{"compound": "rhombohedral Ni3Si4", "space_group": "R-3m", "method": "r²SCAN", "spin polarisation of the current, negative for the minority spin [%]": 0.00, "lowest plasma frequency of any direction [eV]": 4.73, "highest plasma frequency of any direction [eV]": 7.43, "resistivity times mean free path [10⁻¹⁶ Ω m²]": 9.6, "resistivity times mean free path, along the best axis [10⁻¹⁶ Ω m²]": 7.8, "resistivity times mean free path, along the worst axis [10⁻¹⁶ Ω m²]": 18.4}
{"compound": "Ca4GeO6", "space_group": "R-3c", "method": "r²SCAN", "density [g/cm³]": 4.02, "energy above competing phases [meV/atom]": 84, "cohesive energy [eV/atom]": 5.52}
{"compound": "Zr2MnFe3", "space_group": "R-3m", "method": "r²SCAN+DMFT at 600 K with a fixed double counting", "resistivity's change with a tenth of the assumed scattering rate [%]": 17, "paramagnet's electronic thermal conductivity at 600 K by DMFT [W/(m K)]": 13.5}
{"compound": "tetragonal MgCdZn2Te4", "space_group": "I-4", "method": "HSE", "magnetic moment [μB/atom]": 0.00}
{"compound": "hexagonal TiRhGa", "space_group": "P63/mmc", "method": "r²SCAN+rVV10", "density [g/cm³]": 8.48, "cohesive energy [eV/atom]": 5.39, "states at Fermi level [per eV per atom]": 0.346}
{"compound": "Fe3Ni13", "space_group": "P-6m2", "system": "(10-10) surface", "method": "r²SCAN", "surface energy [J/m2]": 2.32}
{"compound": "PmSe", "space_group": "P63/mmc", "method": "Meep, on r²SCAN+rVV10", "wire-grid extinction ratio at 365 nm [dB]": 7.0, "wire-grid transmittance at 365 nm [%]": 79}
{"compound": "SrMnAsF", "space_group": "P4/nmm", "method": "r²SCAN", "shear modulus [GPa]": 36, "Young's modulus [GPa]": 90}
{"compound": "monoclinic Ge2SiSb3", "space_group": "C2/m", "method": "r²SCAN+D4", "volume [Å³/atom]": 28.5}
{"compound": "RbLiZnO2", "space_group": "I-4m2", "system": "(001) surface", "method": "r²SCAN+rVV10", "surface energy [J/m2]": 0.60}
{"compound": "monoclinic Sr4Cu2O7", "space_group": "C2/m", "system": "temperature: 900, bands: hse06, carriers: electrons, doping: 19", "method": "phonons at Γ and the response to a field (r²SCAN+U)", "static permittivity, as AMSET was given it": 10.5, "polar phonon's effective energy [meV]": 43}
{"compound": "monoclinic Sc4OsCl4", "space_group": "C2/c", "method": "r²SCAN", "bulk modulus [GPa]": 54}
{"compound": "Ni2Ge3O8", "space_group": "R-3m", "system": "temperature: 600", "method": "Boltzmann equation in r²SCAN+U", "mean width of the phonons, as a share of their frequency, at 600 K by the Boltzmann equation in r2SCAN+U [%]": 3.59, "share of the lattice thermal conductivity that is tunnelling between modes at 600 K by the Boltzmann equation in r2SCAN+U [%]": 9.61}
{"compound": "spinel MgSc2Se4", "space_group": "Fd-3m", "method": "G0W0 from r²SCAN (with r²SCAN's spin-orbit coupling added)", "calculated least direct gap by G0W0 with spin-orbit coupling [eV]": 2.57, "calculated excess of the least direct gap over the band gap by G0W0 with spin-orbit coupling [eV]": 0.00}
{"compound": "La3RhSn", "space_group": "Pnma", "method": "r²SCAN", "width of the hyperbolic range of photon energy [eV]": 0.00, "chroma C*": 4, "lightness L*": 76, "redness a*": 4, "yellowness b*": 3, "least plasma energy over polarisations [eV]": 1.16}
{"compound": "Sc6Co2In", "space_group": "Immm", "system": "(010) surface", "method": "r²SCAN", "surface energy [J/m2]": 1.30}
{"compound": "tetragonal Rb3Mn2Br7", "space_group": "I4/mmm", "method": "r²SCAN", "formation energy [eV/atom]": -1.63}
{"compound": "trigonal Sr2Ga2S5", "space_group": "P-3m1", "method": "r²SCAN+rVV10", "lattice thermal conductivity in its best direction at 300 K by the Boltzmann equation in r2SCAN [W/(m K)]": 6.76}
{"compound": "orthorhombic CaPb3Te4", "space_group": "Cmmm", "method": "HSE", "calculated least direct gap [eV]": 1.34}
{"compound": "orthorhombic Li5InS4", "space_group": "Pmmn", "method": "r²SCAN+rVV10", "calculated band gap [eV]": 3.42}
{"compound": "cubic MgZn3Se4", "space_group": "P-43m", "method": "a calculation of effective masses (r²SCAN on HSE06's structure, without spin-orbit coupling)", "distance from the electrons' edge to the other spin's [eV]": 0.00, "electrons' distance to the next band at their edge [eV]": 1.43, "holes' least distance to the next band, among the states near their edge [eV]": 0.00, "hole mass in the lightest direction [mₑ]": 0.81, "hole mass in the heaviest direction [mₑ]": 0.81, "distance from the holes' edge to the other spin's [eV]": 0.00}
{"compound": "trigonal CoSb2O6", "space_group": "P-31m", "measured": "CoSb2O6 (P42/mnm): optical gap 1.82 eV (powder, UV-visible spectroscopy)", "method": "r²SCAN", "calculated least direct gap [eV]": 1.28}
{"compound": "Al5Sb3Te3", "space_group": "Pmm2", "method": "r²SCAN+rVV10", "calculated band gap [eV]": 1.17}
{"compound": "double perovskite Sr2MnTeO6", "space_group": "P21/c", "system": "(111) slab", "method": "r²SCAN", "surface energy [J/m2]": 0.96}